alpha-CsHF2, (112) slab, F-terminated, with Cs2H2F2 beneath / DFT (r2SCAN) / surface energy 0.17 J/m2
Ba2CaSeO6 (Fm-3m), (110) surface, ending in 2 O over Ba2CaSeO2 / DFT (r2SCAN) / outer atoms move out from slab middle (O) -0.20 Å
TiP (P6_3/mmc), (10-10) slab, terminated by P (out of Ti2P), with 2 Ti (out of Ti2P) and 2 P beneath / DFT (r2SCAN) / outer atoms move out from slab middle (P) -0.13 Å
monoclinic GaAlO3 (C2/m), Cr on Ga's site / r2SCAN with HSE06 band edges / transition level above valence band (+3/+2) 0.17 eV / transition level below conduction band (+3/+2) 4.97 eV / transition level above valence band (+2/+1) 1.00 eV / transition level below conduction band (+2/+1) 4.14 eV / transition level above valence band (+1/0) 2.84 eV / transition level below conduction band (+1/0) 2.30 eV
B33 PtZr, (001) slab, PtZr-terminated, with PtZr beneath / DFT (r2SCAN) / tensile surface stress averaged over directions 1.8 N/m
InZnGeAs3 (Cm), In-on-Zn antisite (In_Zn), at the defect's most favorable μ limit / r2SCAN+rVV10 with HSE06 band edges (remark: further charges may be stable) / formation energy with Fermi level at valence band top (charge +1) -0.09 eV / formation energy with Fermi level at valence band top (charge 0) 0.21 eV
CdC4N2H4Cl2 (C2/m), missing Cl atom (v_Cl), equilibrated with the crystal's decomposition phases / r2SCAN+rVV10 with HSE06 band edges (remark: further charges may be stable) / formation energy with Fermi level at valence band top (charge +1) -1.65 eV / formation energy with Fermi level at valence band top (charge -1) 5.18 eV
rock salt ZrN / DFT (r2SCAN) / volume 12.1 Å³/atom [measured: volume 11.99 Å³/atom (diffraction)]
Ba5Pt2O9 (P321), Ba vacancy, site 1a at 0 0 0 / r2SCAN with HSE06 band edges (remark: further charges may be stable) / unpaired electrons (charge -1) 1 / unpaired electrons (charge -2) 0.00
Sn2NdBaS6 (Pmc2_1), (011) slab, terminated by 1.5 S (out of 2 S), with S beneath and, on the other side, terminated by 0.5 S (out of 2 S), with 2 S and S beneath / DFT (r2SCAN) / mean surface energy 0.61 J/m² / mean tensile surface stress averaged over directions 0.2 N/m
Mn5VTa4 (P4/mmm), (110) slab, Mn5VTa4-terminated, with Mn5VTa4 beneath / DFT (r2SCAN) / outer atoms move out from slab middle (Ta) 0.04 Å / outer atoms move out from slab middle (V) 0.01 Å / outer atoms move out from slab middle (Mn) -0.06 Å
scheelite-type VGdO4, (001) slab, terminated by 2 O, with GdV beneath / DFT (r2SCAN) / tensile surface stress averaged over directions 1.7 N/m